| formula | symmetry | case | method | remark | E_vac − EF [eV] | measured |
|---|---|---|---|---|---|---|
| β-Pd2As | - | (10-10) face, 17.3 Å film | r²SCAN | - | 4.83 | - |
| tetragonal SrPd2Ge2 | I4/mmm, No. 139 | (100) face, 4.4 Å film | optB88-vdW | - | 3.78 | - |
| CaSi2 | - | (11-20) film, about 10 Å thick, with La for the outermost Ca | GGA-PBE | - | 3.72 | - |
| tetragonal GaBi (gallium bismuthide) | P4/nmm, No. 129 | (100) face, 7.0 Å film | GGA-PBEsol | - | 4.14 | - |
| monoclinic HfTiS2Se2 | Pm, No. 6 | sheet, 1 layer | PBE+D3(BJ) | - | 5.37 | - |
| Zr2Ag | I4/mmm | (001) surface, 11.9 Å film | GGA-PBE | - | 3.78 | - |
| monoclinic ZrTiSe4 | P2/m, No. 10 | sheet, 2 layers | LDA | - | 5.63 | - |
| TiMoS4 | Cm | sheet, 1 layer | PBE+D3(BJ) | - | 6.11 | - |
| Ge4S2SeTe | - | neutral V_Ge (next to 2 S and 1 Te) in a sheet, 32-atom cell | GGA-PBEsol | - | 4.70 | - |
| orthorhombic MnFe2 | Fmmm, No. 69 | (001) face, 17.8 Å film | GGA-PBEsol | - | 4.98 | - |
| NiAs-type SnCu | - | (10-10) face, 7.1 Å film | LDA | - | 4.43 | - |
| trigonal SnSTe | P3m1, No. 156 | sheet, 2 layers | r²SCAN+D3(BJ) | - | 5.02 | - |
| Ti2NO | R-3m | (11-20) surface, 6.0 Å film | GGA-PBEsol | - | 3.05 | - |
| CoFe | Cmmm | (100) surface, 7.0 Å film | GGA-PBEsol | - | 4.18 | - |
| PtPb | - | (10-10) film, about 11 Å thick | GGA-PBE | - | 4.00 | - |
| C49-titanium disilicide | - | (001) face, 8.8 Å film | revPBE | - | 4.21 | TiSi2 (Fddd): work function = 4 eV |
| trigonal Be2GaTi3 | P-3m1, No. 164 | (10-10) face, 3.7 Å film | GGA-PBE | - | 3.59 | - |
| orthorhombic Mo2Pt3Pd | Pmm2, No. 25 | (110) face, 6.7 Å film | GGA-PBE | - | 4.97 | - |
| alpha-terbium | - | (0001) face, 5.8 Å film | GGA-PBEsol | not the ground state; doubtful: the run may have ended in a false, metastable or unconverged electronic or spin state | 3.58 | Tb (P63/mmc): work function = 3 eV (quoted in a compiled table of the elements' work functions) |
| tetragonal Ni2MnGa | I4/mmm, No. 139 | (100) face, 5.7 Å film | GGA-PBE | - | 4.36 | - |
| triclinic MgAl4 | P-1, No. 2 | (010) face, 4.7 Å film | GGA-PBEsol | - | 4.25 | - |
| monoclinic NbMo | P2/m, No. 10 | (100) face, 6.5 Å film | GGA-PBE | - | 3.75 | - |
| orthorhombic ZnAl2 | Immm, No. 71 | (001) face, 8.5 Å film | LDA | - | 3.87 | - |
| tetragonal Si5C2Ge3 | I-4m2, No. 119 | (100) face, 5.4 Å film | GGA-PBE | - | 4.94 | - |